Compound; Symmetry; System; Functional; Volume [A^3/atom]; expt.
cubic VKCs₂Br₆; Fm3̄m, No. 225; spins antiparallel between neighbouring (111) planes; GGA-PBEsol; 34.8; -
orthorhombic LaAlO₃ (lanthanum aluminate); Imma, No. 74; -; HSE12; 10.8; LaAlO3 (Pm-3m): volume 11.08 Å³/atom (diffraction)
tetragonal BiSc₄S₃; I4/mmm, No. 139; uniaxially strained by -1% along [110]; PET-OMAD-S (machine-learned potential); 19.5; -
orthorhombic Ag₂ZnSnS₄ (silver zinc tin sulfide); Fmm2, No. 42; -; GGA-PBEsol; 22.2; -
NaZn2AlSe4; Aem2; -; PET-OMAD-S (machine-learned potential); 24.4; -
triclinic C₃₁H₂₇NO; P1, No. 1; +1.2% biaxial strain parallel to (100); CHGNet 0.3.0+D3(BJ) (machine-learned potential); 8.8; unstrained C31H27NO (P1): volume 9.54 Å³/atom (293 K, diffraction)
rhombohedral Cr₃S₄; R3̄, No. 148; -; SevenNet-0 (machine-learned potential); 17.8; Cr3S4 (C2/m): volume 15.71 Å³/atom (diffraction)
Hf6RhPb2; P-62m; -; SevenNet-0 (machine-learned potential); 21.7; -